compound, space group, method, shear modulus (Hill average) [GPa], Young's modulus (Hill average) [GPa], Poisson's ratio (Hill average), longitudinal speed of sound in a polycrystal [km/s], transverse speed of sound in a polycrystal [km/s], experiment
magnesium metasilicate post-perovskite, "Cmcm, #63", r2SCAN, 129.7, 326.7, 0.260, 9.857, 5.614, "MgSiO3 (Pnma): transverse speed of sound 6.49 km/s (polycrystal, Brillouin scattering); MgSiO3 (bridgmanite, Pnma): shear modulus 184.2 GPa; MgSiO3 (enstatite, Pbca): Poisson's ratio 0.22; MgSiO3 (perovskite, Pnma): longitudinal speed of sound 10.94 km/s (298 K); MgSiO3 (phase not stated): Young's modulus 90 GPa (ceramic)"